Simulation summary

| formula | symmetry | case | method | V/N [Å³/atom] | experimental value |
|---|---|---|---|---|---|
| 2H-WSe2 | #194 | - | r2SCAN+rVV10+SOC | 21 | volume = 20.15 Å³/atom (diffraction) |
| La2PtMgN | P4/mmm | - | MS-B86bl | 21 | - |
| Ga3NAs2 | #156 | P = 3 GPa | SevenNet-l3i5 (machine-learned potential) | 19 | - |
| Hf2V3Co | R-3m | - | PBEsol | 15 | - |
| Sn2BiSbS5 | #160 | - | vdW-DF-cx | 25 | - |
| LiRbHgTe | F-43m | - | WC | 30 | - |
| Ti2WAl5 | Pmm2 | - | MS-B86bl | 16 | - |
| Fe2CoPd2Ni | P4mm | - | r2SCAN | 13 | - |
| ordered KTa0.5Nb0.5O3 | #160 | - | LDA | 12 | - |
| cubic perovskite BaNbO3 | Pm-3m | - | r2SCAN | 14 | volume = 13.18 Å³/atom (diffraction) |
| N2H8AtCl | F-43m | - | BEEF-vdW | 13 | - |
| ordered Na1.75Li0.25S | #6 | - | HSE06 | 20 | - |
| palladium nickel germanide (PdNiGe) | #129 | - | rev-vdW-DF2 | 14 | - |
| Ni3ZnC | Pm-3m | - | r2SCAN | 10 | - |
| Sr-Mg-Pt-Pb compound SrMg2PtPb | #107 | - | r2SCAN | 25 | - |
| double perovskite LiBa2ReO6 | - | - | HSE06 | 13 | - |